Relaxed structures from a DFT study of W on Ge's site in GeSi (F-43m)

They can include metastable forms and reference structures, such as a clean host or a free molecule. Learned potentials proposed many of the starting structures, and made any amorphous part.

A periodic cell (Ge26Si27W, charge +2), relaxed in r2SCAN with forces of up to 0.24 eV/Å left:
54
Lattice="-8.3202 0 8.3202 0 8.3202 8.3202 -8.3202 8.3202 0" pbc="T T T"
Ge -2.776 2.787 0.028
Ge -2.813 0.051 2.815
Ge -5.549 2.802 2.778
Ge -0.033 2.793 2.776
Ge -8.313 5.515 2.799
Si -4.158 4.17 4.161
Si -6.943 6.924 4.159
Si -9.708 9.714 4.18
Ge -5.511 0.049 5.518
Ge -8.289 2.795 5.543
Ge -2.768 2.807 5.549
Ge -5.535 5.579 5.546
Ge -8.323 8.332 5.547
Ge -8.323 13.84 5.527
Ge -11.088 5.545 5.554
Ge -5.553 11.1 5.552
Si -6.92 4.176 6.928
Si -9.707 6.923 6.932
Si -12.459 9.718 6.931
Si -6.935 9.69 6.937
Si -9.695 12.476 6.947
Si -4.153 6.93 6.952
Ge -5.544 2.789 8.294
Ge -8.321 5.564 8.318
Ge -11.092 8.334 8.314
Ge -5.547 8.335 8.328
Ge -8.317 11.097 8.321
Ge -11.104 13.85 8.322
Ge -5.521 13.836 8.317
W -8.327 16.494 8.316
Si -15.317 9.751 9.646
Si -9.717 4.176 9.713
Si -12.482 6.923 9.688
Si -6.934 6.921 9.708
Si -9.703 9.69 9.703
Si -4.181 9.719 9.714
Si -12.489 12.463 9.703
Si -6.937 12.471 9.699
Si -9.777 15.231 9.794
Ge -5.551 5.546 11.086
Ge -11.098 5.579 11.099
Ge -13.886 8.325 11.069
Ge -8.314 8.336 11.094
Ge -11.092 11.1 11.081
Si -9.691 6.927 12.485
Si -12.483 9.718 12.477
Si -6.93 9.715 12.466
Si -15.25 12.459 12.468
Si -9.716 12.454 12.49
Si -12.483 15.231 12.484
Ge -11.08 8.328 13.881
Si -12.467 12.452 15.249
Si -15.178 15.223 15.185
Si -9.655 9.761 15.304

A periodic cell (Ge26Si27W, charge -3, atomic moments summing to 0.5 μB), relaxed in r2SCAN with forces of up to 0.18 eV/Å left:
54
Lattice="-8.3202 0 8.3202 0 8.3202 8.3202 -8.3202 8.3202 0" pbc="T T T"
Ge -2.755 5.52 2.767
Si -6.921 6.907 4.14
Si -9.702 9.697 4.141
Si -4.15 4.14 4.163
Ge -8.311 8.296 5.531
Ge -2.791 8.305 5.517
Ge -5.545 5.52 5.56
Ge -11.083 11.06 5.552
Ge -8.278 13.867 5.592
Si -6.926 4.112 6.936
Si -9.703 6.91 6.927
Si -4.128 6.905 6.938
Si -12.494 9.695 6.933
Si -6.918 9.688 6.929
Si -9.705 12.471 6.928
W -8.364 0.163 8.272
Ge -8.312 5.511 8.32
Ge -11.099 8.294 8.32
Ge -5.519 8.297 8.321
Ge -8.309 11.076 8.321
Ge -5.588 13.879 8.29
Ge -13.86 11.057 8.364
Ge -11.038 13.87 8.356
Si -9.567 15.322 9.592
Si -9.695 4.114 9.708
Si -12.494 6.908 9.71
Si -6.918 6.911 9.711
Si -15.235 9.623 9.728
Si -9.701 9.688 9.712
Si -4.128 9.698 9.708
Si -12.468 12.483 9.685
Si -6.919 12.477 9.715
Ge -11.037 16.589 11.048
Ge -13.846 8.317 11.11
Ge -8.308 8.296 11.109
Ge -16.591 11.062 11.1
Ge -11.093 11.088 11.098
Ge -5.539 11.061 11.092
Ge -13.838 13.851 11.113
Ge -8.342 13.877 11.05
Si -9.694 6.905 12.501
Si -12.474 9.688 12.474
Si -6.924 9.699 12.503
Si -15.262 12.485 12.487
Si -9.696 12.503 12.456
Si -12.478 15.316 12.477
Ge -8.352 11.099 13.834
Ge -11.111 13.859 13.843
Ge -13.849 11.086 13.858
Ge -13.909 16.589 13.917
Si -9.791 9.73 15.154
Si -12.496 12.503 15.261
Si -15.371 15.324 15.383
Ge -11.114 11.097 16.601

A periodic cell (Ge63Si64W, charge -2), relaxed in r2SCAN:
128
Lattice="-11.0936 0 11.0936 0 11.0936 11.0936 -11.0936 11.0936 0" pbc="T T T"
W -0.001 0.003 0.002
Si -9.705 9.708 4.148
Si -12.479 12.481 4.148
Si -4.159 4.159 4.16
Si -6.935 6.935 4.158
Ge -5.547 5.549 5.547
Ge -8.326 8.328 5.542
Ge -11.093 11.095 5.536
Ge -13.86 13.862 5.542
Si -6.934 4.159 6.934
Si -9.702 6.932 6.931
Si -4.158 6.934 6.936
Si -12.479 9.709 6.927
Si -6.93 9.704 6.931
Si -15.256 12.484 6.931
Si -9.708 12.48 6.928
Si -12.484 15.258 6.931
Ge -8.325 5.543 8.325
Ge -11.095 8.32 8.318
Ge -5.541 8.328 8.326
Ge -13.87 11.094 8.319
Ge -8.318 11.095 8.318
Ge -16.645 13.862 8.327
Ge -11.093 13.871 8.318
Ge -13.86 16.647 8.328
Si -9.706 4.151 9.707
Si -12.479 6.93 9.709
Si -6.93 6.932 9.703
Si -15.261 9.71 9.709
Si -9.705 9.706 9.706
Si -4.147 9.708 9.706
Si -18.039 12.482 9.707
Si -12.483 12.484 9.705
Si -6.928 12.479 9.709
Si -15.257 15.258 9.704
Si -9.708 15.26 9.708
Si -12.48 18.04 9.708
Ge -11.094 5.537 11.094
Ge -13.87 8.32 11.093
Ge -8.317 8.32 11.095
Ge -16.653 11.095 11.095
Ge -11.094 11.096 11.095
Ge -5.535 11.095 11.094
Ge -19.416 13.869 11.107
Ge -13.87 13.871 11.096
Ge -8.318 13.871 11.093
Ge -16.641 16.642 11.1
Ge -11.094 16.651 11.095
Ge -13.866 19.417 11.107
Si -12.481 4.149 12.481
Si -15.257 6.932 12.485
Si -9.709 6.93 12.479
Si -18.04 9.707 12.482
Si -12.482 9.707 12.483
Si -6.926 9.709 12.479
Si -20.817 12.465 12.46
Si -15.26 12.48 12.479
Si -9.704 12.483 12.483
Si -4.147 12.481 12.48
Si -18.025 15.257 12.471
Si -12.479 15.26 12.48
Si -6.93 15.257 12.484
Si -15.255 18.026 12.47
Si -9.706 18.04 12.481
Si -12.462 20.817 12.463
Ge -13.862 5.543 13.862
Ge -16.646 8.328 13.862
Ge -11.093 8.32 13.87
Ge -19.417 11.112 13.865
Ge -13.871 11.096 13.871
Ge -8.318 11.093 13.87
Ge -22.173 13.867 13.864
Ge -16.645 13.871 13.869
Ge -11.095 13.871 13.87
Ge -5.541 13.862 13.861
Ge -19.414 16.637 13.868
Ge -13.869 16.648 13.869
Ge -8.327 16.646 13.861
Ge -16.634 19.414 13.869
Ge -11.107 19.417 13.867
Ge -13.865 22.174 13.865
Si -12.484 6.932 15.257
Si -15.257 9.704 15.258
Si -9.708 9.709 15.261
Si -18.025 12.473 15.256
Si -12.479 12.479 15.26
Si -6.93 12.484 15.257
Si -20.811 15.257 15.256
Si -15.253 15.255 15.254
Si -9.703 15.258 15.257
Si -18.03 18.03 15.252
Si -12.47 18.026 15.256
Si -15.256 20.813 15.257
Ge -13.862 8.327 16.647
Ge -16.641 11.101 16.641
Ge -19.413 13.871 16.636
Ge -13.869 13.87 16.646
Ge -8.326 13.862 16.646
Ge -22.182 16.643 16.641
Ge -16.641 16.644 16.641
Ge -11.099 16.642 16.642
Ge -19.413 19.414 16.648
Ge -13.869 19.414 16.635
Ge -16.641 22.183 16.642
Ge -11.095 11.095 16.653
Si -12.481 9.707 18.04
Si -15.256 12.472 18.025
Si -9.707 12.482 18.039
Si -18.028 15.255 18.028
Si -12.471 15.256 18.026
Si -20.812 18.026 18.027
Si -15.252 18.029 18.03
Si -18.026 20.813 18.027
Ge -13.865 11.111 19.417
Ge -16.636 13.87 19.413
Ge -11.107 13.868 19.417
Ge -19.412 16.648 19.413
Ge -13.868 16.637 19.414
Ge -22.173 19.419 19.418
Ge -16.647 19.414 19.414
Ge -19.417 22.176 19.417
Si -12.46 12.463 20.818
Si -15.256 15.256 20.811
Si -18.026 18.026 20.813
Si -20.821 20.823 20.821
Ge -13.864 13.866 22.172
Ge -16.64 16.642 22.182
Ge -19.417 19.419 22.174

A periodic cell (Ge63Si64W, charge -1, atomic moments summing to 0.9 μB), relaxed in r2SCAN:
128
Lattice="-11.0936 0 11.0936 0 11.0936 11.0936 -11.0936 11.0936 0" pbc="T T T"
Ge -2.779 0.004 2.782
Ge -5.543 2.775 2.768
Ge -8.325 5.556 2.77
Ge -8.319 11.092 2.778
Si -4.16 4.162 4.159
Si -6.933 6.937 4.161
Si -9.709 9.704 4.158
Si -12.481 12.488 4.158
Ge -5.548 0.007 5.549
Ge -8.321 2.776 5.548
Ge -2.772 2.776 5.548
Ge -5.546 5.55 5.548
Ge -0.002 5.549 5.548
Ge -11.094 5.551 5.547
Ge -13.865 8.323 5.54
Ge -8.322 8.325 5.547
Ge -11.097 11.095 5.54
Ge -5.547 11.096 5.547
Si -6.934 4.164 6.935
Si -9.702 6.934 6.933
Si -4.16 6.938 6.935
Si -12.481 9.71 6.931
Si -6.932 9.707 6.934
Si -15.255 12.488 6.936
Si -9.708 12.481 6.926
Si -12.484 15.259 6.936
Ge -8.315 0.007 8.314
Ge -5.552 2.775 8.327
Ge -8.324 5.545 8.327
Ge -2.77 5.557 8.327
Ge -11.091 8.323 8.317
Ge -5.543 8.328 8.326
Ge -13.866 11.098 8.32
Ge -8.32 11.098 8.317
Ge -2.777 11.092 8.319
Ge -11.092 13.87 8.317
Si -9.713 4.16 9.709
Si -12.48 6.937 9.703
Si -6.932 6.936 9.703
Si -15.253 9.707 9.705
Si -9.706 9.71 9.705
Si -4.157 9.71 9.713
Si -18.033 12.485 9.711
Si -12.48 12.486 9.707
Si -6.93 12.481 9.705
Si -15.255 15.259 9.705
Si -9.707 15.256 9.709
Si -12.478 18.037 9.711
W -11.082 0.004 11.084
Ge -13.871 2.785 11.091
Ge -8.32 2.785 11.1
Ge -16.637 5.548 11.094
Ge -5.551 5.548 11.096
Ge -11.094 5.555 11.095
Ge -19.407 8.315 11.091
Ge -13.867 8.321 11.095
Ge -8.32 8.322 11.093
Ge -16.64 11.096 11.09
Ge -11.094 11.098 11.095
Ge -5.548 11.096 11.098
Ge -13.871 13.87 11.095
Ge -8.316 13.869 11.093
Ge -11.094 16.645 11.094
Ge -13.871 19.413 11.104
Si -12.475 4.161 12.48
Si -15.254 6.936 12.484
Si -9.706 6.938 12.485
Si -18.028 9.711 12.477
Si -12.481 9.71 12.483
Si -6.934 9.707 12.484
Si -20.8 12.478 12.484
Si -15.257 12.481 12.482
Si -9.707 12.486 12.482
Si -4.154 12.482 12.479
Si -18.025 15.259 12.48
Si -12.48 15.256 12.481
Si -6.934 15.259 12.484
Si -15.258 18.022 12.476
Si -9.711 18.035 12.479
Si -12.484 20.821 12.477
Ge -13.864 5.545 13.863
Ge -16.644 8.327 13.864
Ge -11.095 8.324 13.873
Ge -13.866 11.099 13.872
Ge -8.32 11.099 13.869
Ge -22.181 13.875 13.872
Ge -16.642 13.87 13.872
Ge -11.095 13.87 13.872
Ge -19.413 16.643 13.872
Ge -13.867 16.644 13.869
Ge -16.635 19.415 13.869
Ge -11.104 19.419 13.866
Si -12.485 6.934 15.255
Si -15.255 9.708 15.254
Si -9.706 9.711 15.258
Si -18.025 12.474 15.254
Si -12.479 12.482 15.263
Si -6.931 12.488 15.253
Si -20.805 15.261 15.259
Si -15.252 15.256 15.257
Si -9.704 15.259 15.254
Si -18.028 18.034 15.257
Si -12.473 18.025 15.254
Si -15.259 20.81 15.26
Ge -13.865 8.326 16.642
Ge -11.091 11.096 16.65
Ge -19.412 13.869 16.635
Ge -13.869 13.87 16.647
Ge -16.641 16.645 16.642
Ge -19.416 19.417 16.649
Si -12.48 9.706 18.03
Si -15.255 12.474 18.026
Si -9.707 12.489 18.031
Si -18.029 15.256 18.026
Si -12.474 15.26 18.023
Si -20.807 18.023 18.024
Si -15.252 18.034 18.025
Si -18.023 20.81 18.025
Ge -16.637 13.87 19.41
Ge -11.103 13.872 19.414
Ge -19.414 16.644 19.414
Ge -13.868 16.642 19.409
Ge -22.181 19.412 19.411
Ge -16.645 19.415 19.414
Si -12.486 12.476 20.804
Si -15.255 15.261 20.802
Si -18.022 18.021 20.807
Si -20.789 20.802 20.795

A periodic cell (Ge26Si27W, net moment 2 μB), relaxed in HSE06:
54
Lattice="-8.3202 0 8.3202 0 8.3202 8.3202 -8.3202 8.3202 0" pbc="T T T"
Ge -2.767 2.771 0.008
Ge -5.529 5.531 0.015
Ge -2.784 0.027 2.785
Ge -5.549 2.778 2.775
Ge -0.009 2.774 2.771
Ge -8.31 5.533 2.791
Si -4.16 4.175 4.159
Si -6.926 6.952 4.152
Si -9.7 9.717 4.168
Ge -5.536 0.027 5.536
Ge -2.772 2.778 5.544
Ge -0.014 5.532 5.53
Ge -5.548 5.558 5.544
Ge -8.318 8.316 5.547
Ge -5.548 11.098 5.549
Ge -8.318 2.772 5.554
Si -6.931 4.172 6.927
Si -9.707 6.936 6.934
Si -4.155 6.952 6.923
Si -12.47 9.717 6.937
Si -6.931 9.71 6.932
Si -9.704 12.478 6.935
Ge -5.548 2.774 8.306
Ge -8.32 5.544 8.321
Ge -2.79 5.533 8.3
Ge -11.094 8.316 8.322
Ge -5.545 8.317 8.32
Ge -8.319 11.087 8.321
W -8.308 16.532 8.331
Si -9.711 4.172 9.711
Si -6.933 6.937 9.707
Si -12.486 6.95 9.716
Si -15.267 9.725 9.691
Si -9.708 9.711 9.709
Si -4.168 9.72 9.703
Si -12.489 12.475 9.7
Si -6.937 12.481 9.707
Si -9.761 15.21 9.754
Ge -11.093 5.559 11.095
Ge -8.321 8.317 11.095
Ge -13.866 8.351 11.094
Ge -11.092 11.098 11.092
Ge -13.866 13.863 11.094
Si -9.715 6.953 12.488
Si -12.478 9.724 12.483
Si -6.941 9.72 12.476
Si -15.26 12.476 12.472
Si -9.701 12.475 12.491
Si -12.48 15.26 12.481
Ge -11.09 8.351 13.872
Ge -11.093 13.863 13.868
Si -15.203 15.209 15.202
Si -9.684 9.712 15.28
Si -12.468 12.474 15.261

A periodic cell (Ge26Si27W, charge +2), relaxed in HSE06 with forces of up to 0.21 eV/Å left:
54
Lattice="-8.3202 0 8.3202 0 8.3202 8.3202 -8.3202 8.3202 0" pbc="T T T"
Ge -2.693 2.692 0.038
W -7.919 7.836 0.399
Ge -2.843 0.069 2.843
Ge -5.557 2.811 2.762
Ge -0.044 2.821 2.813
Ge -8.322 5.571 2.756
Ge -2.792 5.559 2.768
Si -4.167 4.176 4.153
Si -6.944 6.953 4.156
Si -9.697 9.713 4.187
Ge -5.477 0.073 5.473
Ge -2.781 2.788 5.535
Ge -0.06 5.499 5.471
Ge -5.552 5.558 5.529
Ge -8.289 2.693 5.629
Ge -11.071 5.531 5.572
Ge -8.322 8.317 5.559
Ge -5.549 11.083 5.566
Si -6.938 4.179 6.922
Si -9.695 6.932 6.946
Si -4.174 6.957 6.908
Si -12.45 9.714 6.938
Si -6.935 9.703 6.94
Si -9.706 12.466 6.93
Ge -5.506 2.82 8.27
Ge -8.314 5.541 8.327
Ge -2.846 5.495 8.256
Ge -13.892 5.579 8.324
Ge -11.081 8.319 8.317
Ge -5.552 8.31 8.318
Ge -8.327 11.082 8.312
Si -15.33 9.86 9.627
Si -9.718 4.179 9.704
Si -6.937 6.939 9.703
Si -12.481 6.956 9.694
Si -9.7 9.704 9.705
Si -4.188 9.717 9.698
Si -12.482 12.465 9.738
Si -6.959 12.491 9.685
Si -9.93 15.257 9.706
Ge -5.558 5.544 11.083
Ge -13.89 8.323 11.068
Ge -8.322 8.311 11.088
Ge -11.076 11.081 11.091
Si -9.734 6.959 12.466
Si -12.452 9.739 12.509
Si -6.945 9.721 12.451
Si -9.716 12.439 12.522
Si -15.223 12.466 12.481
Si -12.47 15.195 12.491
Ge -11.016 8.338 13.947
Si -15.252 15.261 15.025
Si -12.442 12.441 15.25
Si -9.378 9.439 15.591

A periodic cell (Ge26Si27W, charge -4), relaxed in HSE06:
54
Lattice="-8.3202 0 8.3202 0 8.3202 8.3202 -8.3202 8.3202 0" pbc="T T T"
Ge -2.597 2.579 0.227
Ge -2.837 5.576 2.744
Si -6.953 6.958 4.038
Si -9.713 9.692 4.142
Si -4.17 4.155 4.152
Ge -5.579 5.574 5.485
Ge -8.311 8.284 5.534
Ge -11.095 11.071 5.546
Ge -5.417 10.988 5.617
Ge -8.09 2.566 5.737
Ge -2.399 7.956 5.922
Si -9.69 6.895 6.95
Si -12.496 9.691 6.931
Si -9.71 12.476 6.932
Si -6.834 4.183 6.963
Si -4.177 6.796 6.984
Si -6.919 9.669 6.953
Ge -11.104 8.283 8.332
Ge -5.519 8.267 8.349
Ge -8.309 11.078 8.332
Ge -8.286 5.511 8.355
Ge -13.864 11.053 8.389
Ge -11.069 13.814 8.422
Si -15.625 9.676 9.338
Si -9.687 15.61 9.329
Si -12.602 6.959 9.687
Si -9.684 9.668 9.724
Si -6.968 12.587 9.676
Si -9.681 4.186 9.806
Si -6.879 6.876 9.761
Si -4.187 9.662 9.812
Si -12.41 12.375 9.794
Ge -8.457 13.993 10.944
Ge -13.962 8.484 11
Ge -8.29 8.265 11.125
Ge -16.576 11.054 11.095
Ge -5.59 11.132 11.056
Ge -11.078 16.538 11.101
Ge -11.021 10.99 11.224
Ge -13.806 13.777 11.155
Si -9.654 6.794 12.467
Si -6.826 9.658 12.459
Si -15.168 12.374 12.55
Si -12.318 9.504 12.64
Si -9.534 12.376 12.554
Si -12.404 15.155 12.556
Ge -11.022 13.701 13.936
Ge -16.538 13.81 13.895
Ge -13.856 16.534 13.887
Si -10.46 10.403 14.501
Si -15.634 15.612 15.276
Si -12.413 12.383 15.422
W -9.015 8.99 15.946
Ge -14.022 13.995 16.505

A periodic cell (Ge26Si27W, charge -3, net moment 1 μB), relaxed in HSE06 with forces of up to 0.17 eV/Å left:
54
Lattice="-8.3202 0 8.3202 0 8.3202 8.3202 -8.3202 8.3202 0" pbc="T T T"
Si -6.928 6.909 4.134
Si -9.704 9.697 4.139
Si -4.15 4.143 4.162
Ge -8.313 8.296 5.533
Ge -2.794 8.299 5.515
Ge -5.545 5.528 5.555
Ge -11.081 11.062 5.554
Si -6.92 4.116 6.933
Si -9.705 6.911 6.929
Si -4.126 6.903 6.943
Si -12.498 9.695 6.929
Si -6.92 9.693 6.929
Si -9.703 12.479 6.928
W -8.368 0.186 8.269
Ge -8.311 5.508 8.321
Ge -11.101 8.297 8.319
Ge -5.524 8.296 8.322
Ge -8.309 11.082 8.322
Ge -13.866 11.05 8.363
Ge -11.034 13.87 8.363
Si -9.554 15.324 9.585
Si -9.699 4.117 9.713
Si -12.498 6.909 9.704
Si -6.919 6.909 9.714
Si -15.23 9.614 9.733
Si -9.702 9.693 9.71
Si -4.129 9.696 9.711
Si -12.473 12.48 9.679
Si -6.92 12.488 9.712
Ge -11.03 16.584 11.042
Ge -11.078 5.529 11.087
Ge -13.838 8.315 11.114
Ge -8.31 8.297 11.108
Ge -16.593 11.054 11.092
Ge -11.095 11.09 11.098
Ge -5.543 11.066 11.088
Ge -13.836 13.848 11.114
Ge -8.351 13.872 11.054
Si -9.688 6.902 12.505
Si -12.473 9.692 12.479
Si -6.92 9.697 12.501
Si -15.27 12.481 12.48
Si -9.693 12.494 12.466
Si -12.477 15.322 12.476
Ge -8.345 11.091 13.84
Ge -11.112 13.857 13.843
Ge -13.853 11.092 13.858
Ge -16.589 13.868 13.915
Ge -13.915 16.582 13.922
Si -9.793 9.725 15.15
Si -12.485 12.494 15.265
Si -15.377 15.326 15.395
Ge -11.107 11.088 16.605
Ge -13.903 13.875 16.601

A periodic cell (Ge26Si27W, charge +2, net moment 2 μB), relaxed in HSE06 with forces of up to 0.18 eV/Å left:
54
Lattice="-8.3202 0 8.3202 0 8.3202 8.3202 -8.3202 8.3202 0" pbc="T T T"
Ge -5.526 5.535 0.008
Ge -2.795 0.017 2.796
Ge -5.543 2.8 2.778
Ge -0.011 2.785 2.773
Ge -8.317 5.535 2.796
Si -4.158 4.168 4.162
Si -6.932 6.929 4.151
Si -9.716 9.71 4.161
Ge -5.525 0.018 5.527
Ge -2.774 2.796 5.545
Ge -0.007 5.532 5.524
Ge -11.093 5.551 5.548
Ge -5.547 5.581 5.547
Ge -8.327 8.343 5.538
Ge -8.313 2.787 5.551
Si -6.926 4.162 6.924
Si -9.71 6.917 6.932
Si -4.151 6.933 6.928
Si -12.475 9.711 6.922
Si -6.937 9.687 6.937
Si -9.706 12.473 6.93
Ge -11.09 2.788 8.33
Ge -5.545 2.787 8.306
Ge -2.793 5.535 8.308
Ge -8.319 5.565 8.321
Ge -11.101 8.343 8.314
Ge -5.537 8.345 8.328
Ge -8.319 11.115 8.321
W -8.308 16.537 8.332
Si -9.714 4.162 9.715
Si -12.489 6.929 9.71
Si -6.93 6.919 9.71
Si -15.25 9.738 9.706
Si -9.702 9.688 9.704
Si -4.162 9.712 9.719
Si -12.487 12.458 9.702
Si -6.933 12.472 9.712
Si -9.775 15.201 9.769
Ge -5.548 5.549 11.091
Ge -11.093 5.58 11.094
Ge -8.312 8.345 11.104
Ge -13.865 8.362 11.095
Ge -11.09 11.107 11.089
Si -9.709 6.931 12.489
Si -12.479 9.705 12.482
Si -6.924 9.712 12.482
Si -15.256 12.457 12.469
Si -9.707 12.453 12.492
Si -12.482 15.243 12.48
Ge -11.091 8.365 13.868
Ge -13.872 11.107 13.869
Si -15.192 15.2 15.187
Si -9.7 9.722 15.265
Si -12.472 12.453 15.256

A periodic cell (Ge26Si27W, charge -2, net moment 2 μB), relaxed in HSE06 with forces of up to 0.15 eV/Å left:
54
Lattice="-8.3202 0 8.3202 0 8.3202 8.3202 -8.3202 8.3202 0" pbc="T T T"
Ge -8.308 11.083 2.796
Si -6.927 6.928 4.146
Si -9.717 9.694 4.148
Si -4.158 4.154 4.162
Ge -8.317 8.308 5.541
Ge -2.804 8.319 5.52
Ge -5.55 5.537 5.555
Ge -11.092 11.073 5.551
Ge -8.306 13.874 5.576
Si -6.932 4.133 6.937
Si -9.71 6.924 6.931
Si -4.144 6.922 6.939
Si -12.496 9.696 6.925
Si -6.929 9.706 6.935
Si -9.714 12.484 6.931
W -8.339 0.206 8.298
Ge -8.32 5.525 8.322
Ge -11.101 8.309 8.322
Ge -5.536 8.309 8.324
Ge -13.859 11.069 8.342
Ge -8.315 11.096 8.325
Ge -2.795 11.086 8.3
Ge -11.06 13.876 8.347
Si -9.565 15.294 9.585
Si -9.708 4.133 9.706
Si -12.497 6.927 9.708
Si -6.926 6.921 9.713
Si -9.707 9.706 9.709
Si -4.14 9.696 9.72
Si -12.479 12.489 9.692
Si -6.92 12.492 9.716
Si -15.202 9.691 9.788
Ge -11.036 16.582 11.043
Ge -11.088 5.538 11.088
Ge -13.83 8.328 11.128
Ge -8.317 8.308 11.101
Ge -11.095 11.1 11.098
Ge -5.546 11.072 11.094
Ge -13.847 13.861 11.113
Ge -8.334 13.879 11.069
Si -9.707 6.926 12.495
Si -12.474 9.711 12.485
Si -6.92 9.694 12.497
Si -15.265 12.494 12.489
Si -9.698 12.505 12.469
Si -12.481 15.315 12.48
Ge -8.333 11.099 13.832
Ge -11.111 13.868 13.849
Ge -13.859 11.099 13.867
Ge -13.918 16.583 13.924
Si -9.788 9.746 15.146
Si -12.483 12.5 15.265
Si -15.385 15.29 15.383
Ge -13.893 13.88 16.616

A periodic cell (Ge26Si27W, charge -2), relaxed in HSE06:
54
Lattice="-8.3202 0 8.3202 0 8.3202 8.3202 -8.3202 8.3202 0" pbc="T T T"
Si -6.929 6.93 4.14
Si -4.159 4.158 4.161
Si -9.704 9.712 4.151
Ge -5.547 5.548 5.548
Ge -8.317 8.308 5.537
Ge -11.09 11.079 5.551
Ge -8.303 13.864 5.569
Si -6.927 4.149 6.927
Si -9.708 6.928 6.933
Si -4.138 6.929 6.931
Si -12.492 9.711 6.936
Si -6.928 9.701 6.933
Si -9.708 12.479 6.932
W -8.323 0.042 8.316
Ge -8.319 5.527 8.322
Ge -11.105 8.308 8.323
Ge -5.531 8.308 8.322
Ge -13.868 11.084 8.341
Ge -8.318 11.085 8.323
Ge -11.071 13.864 8.338
Ge -5.564 13.865 8.301
Si -9.712 4.149 9.715
Si -12.5 6.929 9.712
Si -6.929 6.927 9.71
Si -15.257 9.687 9.708
Si -9.708 9.701 9.711
Si -4.145 9.714 9.708
Si -12.483 12.49 9.688
Si -6.93 12.483 9.71
Si -9.648 15.282 9.652
Ge -11.092 5.548 11.095
Ge -13.857 8.345 11.103
Ge -8.319 8.308 11.107
Ge -16.618 11.087 11.097
Ge -11.093 11.104 11.091
Ge -5.549 11.082 11.092
Ge -13.851 13.866 11.109
Ge -8.339 13.865 11.076
Ge -11.065 16.623 11.07
Si -9.709 6.93 12.503
Si -12.48 9.722 12.48
Si -6.934 9.714 12.493
Si -15.271 12.492 12.48
Si -9.695 12.494 12.48
Si -12.482 15.312 12.479
Ge -11.103 8.344 13.858
Ge -13.869 11.104 13.868
Ge -8.343 11.094 13.862
Ge -11.109 13.872 13.852
Ge -13.892 16.623 13.894
Si -9.71 9.701 15.246
Si -12.478 12.492 15.267
Si -15.308 15.281 15.311
Ge -11.095 11.091 16.619

A periodic cell (Ge26Si27W, charge -1, net moment 3 μB), relaxed in HSE06:
54
Lattice="-8.3202 0 8.3202 0 8.3202 8.3202 -8.3202 8.3202 0" pbc="T T T"
Ge -2.767 0.006 2.771
Ge -5.516 8.323 2.806
Ge -8.303 11.079 2.778
Si -4.159 4.163 4.161
Si -6.929 6.936 4.157
Si -9.704 9.715 4.163
Ge -8.318 8.316 5.547
Ge -2.806 8.32 5.513
Ge -5.551 0.006 5.554
Ge -5.55 5.541 5.553
Ge -11.088 11.096 5.553
Si -6.932 4.139 6.931
Si -9.702 6.93 6.938
Si -4.153 6.934 6.932
Si -12.478 9.714 6.936
Si -6.931 9.711 6.935
Si -9.703 12.496 6.933
W -8.341 0.068 8.302
Ge -13.865 5.549 8.317
Ge -8.318 5.524 8.321
Ge -11.094 8.316 8.322
Ge -5.543 8.315 8.321
Ge -13.864 11.079 8.335
Ge -8.319 11.098 8.321
Ge -11.084 13.873 8.33
Si -9.707 4.139 9.709
Si -12.483 6.936 9.713
Si -6.934 6.928 9.707
Si -9.705 9.711 9.708
Si -4.159 9.715 9.705
Si -12.479 12.479 9.7
Si -6.933 12.497 9.71
Si -9.68 15.266 9.704
Si -15.209 9.67 9.754
Ge -11.087 5.542 11.091
Ge -8.319 8.315 11.097
Ge -11.095 11.093 11.098
Ge -5.55 11.094 11.091
Ge -13.863 13.858 11.096
Ge -8.327 13.868 11.098
Si -9.707 6.934 12.487
Si -12.48 9.714 12.48
Si -6.936 9.716 12.482
Si -15.257 12.478 12.481
Si -9.705 12.486 12.479
Si -12.479 15.264 12.482
Ge -13.861 11.093 13.866
Ge -8.341 11.094 13.852
Ge -16.625 13.872 13.872
Ge -11.094 13.861 13.867
Si -9.78 9.718 15.177
Si -12.481 12.485 15.258
Si -15.259 15.267 15.281
Ge -11.106 11.093 16.623

A periodic cell (Ge26Si27W, charge -1, net moment 1 μB), relaxed in HSE06:
54
Lattice="-8.3202 0 8.3202 0 8.3202 8.3202 -8.3202 8.3202 0" pbc="T T T"
Ge -2.768 0.003 2.77
Ge -0.011 2.787 2.787
Ge -8.307 5.543 2.77
Ge -2.784 5.556 2.772
Si -6.918 6.944 4.149
Si -4.158 4.162 4.162
Si -9.706 9.714 4.162
Ge -8.316 2.787 5.535
Ge -0.02 5.54 5.548
Ge -5.538 5.554 5.548
Ge -8.315 8.312 5.541
Ge -13.87 8.321 5.555
Ge -11.097 11.085 5.555
Ge -5.552 11.101 5.552
Si -6.918 4.159 6.93
Si -9.699 6.928 6.933
Si -4.149 6.942 6.936
Si -12.485 9.713 6.944
Si -6.933 9.707 6.936
Si -9.714 12.481 6.939
Ge -8.319 5.525 8.321
Ge -11.09 8.312 8.319
Ge -5.547 8.311 8.325
Ge -13.878 11.075 8.341
Ge -8.317 11.093 8.322
Ge -11.095 13.858 8.334
W -8.307 16.612 8.321
Si -9.724 4.16 9.709
Si -12.493 6.943 9.703
Si -6.94 6.928 9.709
Si -15.292 9.709 9.734
Si -9.703 9.708 9.708
Si -4.155 9.715 9.7
Si -12.495 12.478 9.695
Si -6.924 12.485 9.703
Si -9.697 15.248 9.707
Ge -8.321 8.313 11.103
Ge -13.853 8.351 11.096
Ge -11.089 11.102 11.087
Ge -5.543 11.089 11.089
Ge -13.863 13.864 11.1
Si -9.723 6.945 12.49
Si -12.478 9.73 12.482
Si -6.932 9.716 12.482
Si -15.265 12.492 12.484
Si -9.698 12.493 12.475
Si -12.482 15.28 12.479
Ge -11.104 8.351 13.869
Ge -11.097 13.868 13.86
Si -9.667 9.704 15.236
Si -15.265 15.235 15.248
Si -12.462 12.474 15.261
Ge -11.081 11.074 16.62
Ge -13.859 13.855 16.622
